First-principles data

## orthorhombic Ga$_{2}$AlSb$_{3}$ (space group Imm2, no. 44), at a pressure of 6 GPa
PBE results
computed energy band gap: 0.75 eV

## WO3 (space group Pm-3m), -3% uniaxial strain along [001]
GW (G0W0 from PBE) results
computed energy band gap: 0.86 eV
expt.: WO3 (P21/c): band gap = 2.8 eV (n-type)

## Ge₃SSeTe (space group Cm)
RPBE results
remark: doubtful: so small a gap may close between the k-points
computed energy band gap: 0.03 eV

## CuPt-ordered In$_{0.5}$Ga$_{0.5}$As, ε_[0001] = +1.5%, uniaxial
LDA (VWN) results
computed energy band gap: 0.00 eV
expt.: In0.5Ga0.5As (alloy, F-43m): band gap = 0.72 eV (polycrystal, 300 K, direct, n = 5e16 to 2.5e18 cm-3, photoconductivity)

## hexagonal NbW$_{2}$MoS$_{8}$ (space group P$\bar{6}$m2, no. 187)
rVV10 results
computed energy band gap: 0.00 eV

## wurtzite CdSe (space group P63mc)
MS2 results
computed energy band gap: 0.98 eV
expt.: band gap = 1.7 eV (bulk)

## tetragonal Sc$_{5}$In$_{2}$N$_{7}$ (space group I4/mmm, no. 139)
PBE results
computed energy band gap: 0.26 eV

## tetragonal Co$_{3}$Pt$_{2}$Si$_{10}$ (space group I4/mmm, no. 139), in the Co$_{3}$Ni$_{2}$Si$_{10}$ lattice
LDA (VWN) results
computed energy band gap: 0.00 eV

## orthorhombic MoPtNiAl$_{3}$ (space group Amm2, no. 38), ε_[100] = +1.2%, uniaxial
LDA results
computed energy band gap: 0.00 eV

## orthorhombic ordered W$_{0.25}$Mo$_{0.75}$Te$_{2}$ (space group Pmm2, no. 25)
HSEsol results
computed energy band gap: 1.16 eV

## SiO2 (space group P6222), at 6 GPa
HSEsol results
computed energy band gap: 7.35 eV
expt.: SiO2 (phase not stated) at ambient pressure: band gap = 9.0 eV (300 K)

## tetragonal ScNbO$_{4}$ (space group P$\bar{4}$m2, no. 115)
GW (G0W0 from LDA) results
computed energy band gap: 3.08 eV
expt.: ScNbO4 (monoclinic wolframite-type, P2/c): band gap = 4.8 eV (powder, UV-vis diffuse reflectance)